Calculated properties

Calculations on K10Co4O9 (P1, #1) with r2SCAN meta-GGA yield a cell volume per atom of 19 Å³ per atom. Calculations on AgCd2GaSe4 (I-42m, #121) with r2SCAN+rVV10 yield a cell volume per atom of 26 Å³ per atom. With r2SCAN meta-GGA, we obtain for YSc3O6 (Ia-3, #206) a cell volume per atom of 13 Å³ per atom. With r2SCAN meta-GGA, we obtain for ScBC (Cmcm) a cell volume per atom of 11 Å³ per atom. With r2SCAN+rVV10, we obtain for Sc3InS6 (R3, #146) a cell volume per atom of 21 Å³ per atom. With HSE06 hybrid DFT, we obtain for Zn3Cr3O8 (R-3m, #166) a cell volume per atom of 10 Å³ per atom. Experiment gives LiV2O5 (Cmcm) a volume of 12.53 Å³/atom (diffraction). With r2SCAN+U, we obtain for LiV2O5 (Pmn21, #31) a cell volume per atom of 12 Å³ per atom. With r2SCAN meta-GGA, we obtain for AlAsO4·H2O (P-1, #2) a cell volume per atom of 9 Å³ per atom. Calculations on Ba8As5H (I-4, #82) with r2SCAN meta-GGA yield a cell volume per atom of 35 Å³ per atom. Measurements on Y2Si2O7 (C2/m) find a volume of 12.92 Å³/atom (280 K, diffraction). With r2SCAN meta-GGA, we obtain for thortveitite-type Y2Si2O7 a cell volume per atom of 13 Å³ per atom. Calculations on Cd5Se4S (P3m1) with r2SCAN+rVV10 yield a cell volume per atom of 28 Å³ per atom. When TiSi2 (Fddd) is measured, the volume is 14.14 Å³/atom (diffraction). With r2SCAN meta-GGA, we obtain for C49-TiSi2 a cell volume per atom of 14 Å³ per atom. With r2SCAN+rVV10, we obtain for CuBS2 (I-42d) a cell volume per atom of 14 Å³ per atom. With HSE06 hybrid DFT, we obtain for HfV3O9 (Cc, #9) a cell volume per atom of 17 Å³ per atom. With r2SCAN meta-GGA, we obtain for Nd2MnGa6 (Fm-3m, #225) a cell volume per atom of 19 Å³ per atom. Calculations on Sc3Au5 (P4/mmm, #123) with r2SCAN meta-GGA yield a cell volume per atom of 19 Å³ per atom.